Computed values

Within r2SCAN, RuB2 (10-11) (space group R-3m) is found to have an adsorption energy E_ads of H at the r2SCAN level of -0.61 eV, an adsorption energy E_ads of S at the r2SCAN level of -1.40 eV and a r2SCAN-calculated ΔΔE_ads(H − S) of 0.79 eV.
Within r2SCAN, ordered W0.5Mo0.5B (space group I4_1md) is found to have a crystal density of 12.13 g/cm3, an energy relative to competing phases of -2 meV atom⁻¹, a cohesive energy of 6.95 eV/atom and a N(EF) of 0.30 per eV per atom.
Pd4Se (space group P-42_1c) was studied in r2SCAN, where its E_form equals -0.17 eV/atom.
TiAl3-type Ga3Nb (112) was studied in the study of adsorption in HSE06+D4 (starting from r²SCAN+rVV10's structures), where its ΔE_H* (HSE06+D4) equals -0.41 eV.
Na2CaMn2GeV2O12 (space group I41/acd) was studied in HSE06, where its calculated Eg equals 2.65 eV.
Within HSE06+TS (on r²SCAN+rVV10's structures), LiBiO2(OH)2 (space group C2/m) (scheme: MBD-FI, parts: layers) (remark: unreliable with an alkali metal) is found to have an interlayer binding energy at the HSE06+TS level of 67.7 meV/Å².
SiO2 (space group Ibam) was studied in r2SCAN, where its average volume per atom equals 12.9 Å³/atom. As measured, SiO2 (P3221) has a volume of 12.57 Å³/atom (diffraction).
Sc2Ca3Si3O12 garnet (ion: Ag, by: interstitial, directions: 1) was studied in HSE06 (on a learned potential's structures, which DFT didn't relax again where its forces were small, with any size correction from that potential's own relaxations, and in HSE06's lattice) (remark: here with no correction for the supercell's size), where its HSE06 migration barrier of interstitial Ag along the lowest-energy path equals 0.36 eV.